Computed values

Calculations on monoclinic AuAsS2 (No. 6) (in the unit cell of AuPS2) with SevenNet-l3i5+D3(BJ) (machine-learned potential) (remark: doubtful: it relaxed to a cell whose proportions differ from the given one's by over 8%; without LO-TO splitting) yield a maximum zone-center phonon frequency (no LO-TO splitting) of 450 cm⁻¹.

With DD-RSH-CAM+SOC, we obtain for monoclinic SnPb3F4Br4 (No. 8) a computed E_gap of 3.46 eV.

With B3LYP, we obtain for orthorhombic ordered Cd0.25Zn0.75S (No. 38) a computed E_gap of 3.11 eV. As measured, Cd0.25Zn0.75S (alloy, P63mc) has a band gap of 3.2 eV (film, optical absorption).

With PBE0, we obtain for monoclinic CsAgLi2Sn2S4 (No. 8) an atomic volume of 30.5 Å3/atom.